Computed values

We ran DFT (r2SCAN) on La3O4 (space group C2/m) and found that its volume per atom is 18.0 Å³/atom. When Fe2SeS2 (space group P21/c) is calculated with r2SCAN+rVV10, the volume per atom is 17.8 Å³/atom. When CuNiFeKrS4 (space group P1) is calculated with r2SCAN+rVV10, the volume per atom is 19.8 Å³/atom. When Ba2MgIrO6 (space group Fm-3m) is calculated with DFT (r2SCAN), the volume per atom is 13.2 Å³/atom. When In2SnO2 (space group Pbcm) is calculated with r2SCAN+rVV10, the volume per atom is 21.7 Å³/atom. When HfSnWSe6 (space group P2) is calculated with r2SCAN+rVV10, the volume per atom is 26.6 Å³/atom. We ran DFT (r2SCAN) on Co3In (space group Cmcm) and found that its volume per atom is 13.6 Å³/atom. We ran r2SCAN+U on Ti2NbO5 (space group Pmn21) and found that its volume per atom is 11.0 Å³/atom. When Ge3MoN3 (space group C2/c) is calculated with DFT (r2SCAN), the volume per atom is 13.5 Å³/atom. When Cs2Mn6GeS5 (space group Fmm2) is calculated with hybrid DFT (HSE06), the volume per atom is 29.2 Å³/atom. We ran hybrid DFT (HSE06) on Sc3WO6 (space group P-1) and found that its volume per atom is 11.5 Å³/atom. We ran DFT (r2SCAN) on Y2MgO4 (space group Pbca) and found that its volume per atom is 12.8 Å³/atom. When Na8ZnMn2O3F8 (space group P3m1) is calculated with r2SCAN+U, the volume per atom is 12.4 Å³/atom. When BaMgSn2Se6 (space group C2/m) is calculated with DFT (r2SCAN), the volume per atom is 31.0 Å³/atom. We ran r2SCAN+rVV10 on CuIn3Te5 (space group P1) and found that its volume per atom is 33.1 Å³/atom. We ran r2SCAN+rVV10 on CuZn2GaS4 (space group P2221) (nonmagnetic calculation) and found that its volume per atom is 18.9 Å³/atom. Experimentally, CuZn2GaS4 (I-42m) has a volume of 19.03 Å³/atom (299 K, diffraction). When KNaMo2O6 (space group P4/mmm) is calculated with DFT (r2SCAN), the volume per atom is 11.8 Å³/atom. We ran DFT (r2SCAN) on Mg3WN4 (space group Pmn21) and found that its volume per atom is 12.8 Å³/atom. When Ta2VBi (space group P42/mmc) is calculated with r2SCAN+rVV10, the volume per atom is 18.1 Å³/atom. When AgCu3S8 (space group R-3) is calculated with r2SCAN+rVV10, the volume per atom is 16.7 Å³/atom. When Ca4HfSi4O14·5H2O (space group P1) is calculated with r2SCAN+rVV10, the volume per atom is 10.2 Å³/atom. When Ta2MoO7 (space group P4/mmm) is calculated with r2SCAN+U+rVV10, the volume per atom is 12.8 Å³/atom. When Li8LuScTi4Te13 (space group P3m1) is calculated with DFT-PBEsol, the volume per atom is 23.3 Å³/atom. When CoSnF7 (space group P-1) is calculated with r2SCAN+U+rVV10, the volume per atom is 12.4 Å³/atom.